1. ZrVSe₄ (space group #10), free-standing 2D crystal, 1-layer: rVV10 density of states within about 0.2 eV of the Fermi level 0.494 states/eV per atom, spin polarisation near the Fermi level 80.66 %, largest spin moment on one atom 1.232 μB
2. ZrPdIn2 (space group Cmcm), (001) surface, 10.4 Å film: optB88-vdW (remark: doubtful: it includes the strain energy of another functional's geometry) surface energy 1.4 J/m²
3. In3Ga2P5 (space group Imm2), (100) surface, 8.0 Å film: r²SCAN electron affinity 4.0 eV
4. NaZnHgGaO₄ (space group #82): HSE computed band gap 2.1 eV
5. Mg₃Au₂Zn (space group #123): SevenNet-0 (machine-learned potential) lowest optical phonon at the zone centre (negative if imaginary) 47.23 cm⁻¹
6. Zr₃NbTe₈ (space group #166), free-standing 2D crystal, 2-layer slab: r2SCAN+D3(BJ) (remark: doubtful) work function 4.9 eV
7. Ca₅Zn₄Ga(101) (space group #123), 7.1 Å slab: GGA-PBEsol surface energy 0.9 J/m²
8. Ru3ZnSi2 (space group P4/mmm), (110) surface, 8.2 Å film: HSE work function 4.8 eV
9. FrCrSe₂(11-20) (space group #160), 3.9 Å slab: GGA-PBEsol computed band gap 0.0 eV
10. D019 Fe₃Ge (space group #194): MS0 density of states within about 0.4 eV of the Fermi level 0.579 states/eV per atom, spin polarisation near the Fermi level -8.42 %, largest spin moment on one atom 2.374 μB [lab value: ordered moment 2 μB (hexagonal kagome, Mn3Sn type, for Fe)]
11. LiH₂OCl (space group #51), P_O, 1/8 substitution: BEEF-vdW net spin moment of the cell 0.999 μB, largest spin moment on one atom 0.403 μB
12. HfPt₄Se₁₀ (space group #164), neutral v_Pt (site 1 of 2), 45-atom cell, μ_i = μ_i(pure element): HSE06+D3(BJ) (remark: doubtful: it includes the strain energy of another functional's geometry) formation energy 3.9 eV
13. BaCu2SnSe4 (space group Ama2), V substituting for Sn, 1 in 4: vdW-DF2 net spin moment of the cell 1.004 μB, largest spin moment on one atom 1.144 μB
14. CaCuSb (space group P63/mmc): r²SCAN volume 23 Å³ per atom [lab value: volume 23.29 Å³/atom (diffraction)]
15. Fe₆Ga₄Si₅Ge₃ (space group #38): SevenNet-0 (machine-learned potential) shear modulus (Hill average) 34.60 GPa, Young's modulus (Hill average) 95.45 GPa, highest zone-centre vibration of the computed cell 393.9 cm⁻¹, energy of mixing from Fe3Ga2Si4 and Fe3Ga2Ge4 in the Cmcm structure 1.687 meV/atom, Poisson's ratio (Hill average) 0.380, longitudinal speed of sound in a polycrystal 5.108 km/s
16. Sr₄GeS₅ (space group #79): HSE computed widest gap near the Fermi level 3.201 eV, computed gap between filled and empty levels 3.201 eV
17. Pd₆Ag₅Bi (space group #65): GGA-PBEsol formation energy -0.1 eV per atom
18. Pd₃V₂S₈ (space group #164), free-standing 2D crystal, 3-layer slab: r2SCAN+D3(BJ)-ATM ionization potential 6.8 eV
19. USbTe (space group #129), neutral Sb_Te, 24-atom simulation cell: r²SCAN density of states within about 0.4 eV of the Fermi level 0.968 states/eV per atom, spin polarisation near the Fermi level 75.87 %, net spin moment of the cell 20.33 μB, largest spin moment on one atom 2.543 μB
20. Sc₄RhAu₂Ag(11-20) (space group #166), 7.1 Å slab: GGA-PBEsol work function 3.6 eV
21. Sr₂CoO₂Br₂ (space group #139), N_O, 1/10 substitution: HSE06+D3(BJ) density of states within about 0.4 eV of the Fermi level 0.006 states/eV per atom, net spin moment of the cell 14 μB, largest spin moment on one atom 2.609 μB
22. CuNb₂Se₆ (space group #12), free-standing 2D crystal, 1-layer: HSE06+D3(BJ) work function 5.2 eV
23. PtPd₅Cu₆(010) (space group #65), 6.3 Å slab: GGA-PBEsol surface energy 1.8 J/m²
24. Fe₄CoIr₇ (space group #65): PET-OMat-S (machine-learned potential) (remark: not the ground state) shear modulus (Hill average) 127.5 GPa, Young's modulus (Hill average) 299.7 GPa, highest zone-centre vibration of the computed cell 249.0 cm⁻¹, energy of mixing from Fe5Ir7 and Co5Ir7 in the Cmmm structure 1.462 meV/atom, Poisson's ratio (Hill average) 0.175, longitudinal speed of sound in a polycrystal 4.376 km/s